First-principles data

KRbCdSnCl6 (space group R3)
functional: r²SCAN
cell length a: 7.593 Å
lattice constant c: 18.02 Å
ρ_calc: 3.148 g/cc
mean nearest-neighbour (NN) spacing: 2.767 Å

hexagonal Ga2S3 (space group P61), +1% biaxial strain in the (11-20) plane
functional: GGA-PBEsol
cell length a: 6.446 Å
lattice constant c: 18.20 Å
ρ_calc: 3.613 g/cc
εzz (z normal to the (11-20) plane): -0.547 %
observed: unstrained Ga2S3 (P61): a = 6.385, c = 18.04 Å (diffraction structure determination); unstrained Ga2S3 (monoclinic, wurtzite superstructure, Cc): density = 3.77 g/cm³

tetragonal ordered Ta4Al0.5Ga0.5Ge (space group P422, tetragonal), -1.2% biaxial strain in the (001) plane
functional: r²SCAN
cell length a: 6.195 Å
lattice constant c: 5.179 Å
ρ_calc: 14.12 g/cc
mean nearest-neighbour (NN) spacing: 2.635 Å
shortest Ta–neighbor distance in the first coordination shell: 2.658 Å
distance from tantalum to the furthest atom in its first coordination sphere: 3.313 Å

tetragonal InAg2BS4 (space group I-4, tetragonal), +1% biaxial strain in the (001) plane
functional: r²SCAN
cell length a: 5.716 Å
lattice constant c: 9.957 Å
ρ_calc: 4.794 g/cc
mean nearest-neighbour (NN) spacing: 2.170 Å
shortest S–neighbor distance in the first coordination shell: 1.942 Å
distance from sulfur to the furthest atom in its first coordination sphere: 1.942 Å